Simulation summary

According to r²SCAN, K2CdO2 in No. 60 has an average volume per atom of 19.1 A^3/atom. In experiments on K2CdO2 (Pbcn), the volume is 19.20 Å³/atom (diffraction). At the r²SCAN level, RbSbO3 in No. 227 shows an average volume per atom of 15.0 A^3/atom. At the GGA-PBE level, Mg4AlB in No. 191 shows an average volume per atom of 19.9 A^3/atom. According to r²SCAN+U, double perovskite Ca2CrSbO6 has an average volume per atom of 11.5 A^3/atom. According to r²SCAN, B20 nickel monosilicide has an average volume per atom of 11.1 A^3/atom. When NiSi (Pnma) is measured, the volume is 12.10 Å³/atom (diffraction). According to r²SCAN, Sr(ClO2)(IO3) in Cm has an average volume per atom of 17.4 A^3/atom. According to r²SCAN, BaPaO2N in No. 127 has an average volume per atom of 17.1 A^3/atom. At the r²SCAN+rVV10 level, Cs4ZrTe3Se in No. 62 shows an average volume per atom of 47.4 A^3/atom. According to r²SCAN+rVV10, Na3Sb2Br9 in No. 5 has an average volume per atom of 31.6 A^3/atom. At the r²SCAN+rVV10 level, Na2Te in Fm-3m shows an average volume per atom of 31.6 A^3/atom. Experiment gives Na2Te (Fm-3m) a volume of 32.42 Å³/atom (diffraction). According to r²SCAN+rVV10, NiB in Cmcm has an average volume per atom of 7.8 A^3/atom. In experiments on NiB (Cmcm), the volume is 8.02 Å³/atom (diffraction). According to r²SCAN, PbIn2O4 in Fd-3m has an average volume per atom of 15.2 A^3/atom. At the vdW-DF-cx level, gold(I) chloride in No. 138 shows an average volume per atom of 24.6 A^3/atom. At the r²SCAN level, rubidium tellurite in No. 14 shows an average volume per atom of 22.4 A^3/atom. As measured, Rb2TeO3 (C2/m) has a volume of 22.73 Å³/atom (diffraction). At the GGA-PBEsol level, lanthanum fluoride in No. 194 shows an average volume per atom of 13.4 A^3/atom. Measurements on LaF3 (P63/mmc) find a volume of 13.70 Å³/atom (diffraction). At the HSE level, CsAsSe2 in No. 12 shows an average volume per atom of 48.5 A^3/atom. In the lab, CsAsSe2 (Pbca) shows a volume of 34.04 Å³/atom (diffraction).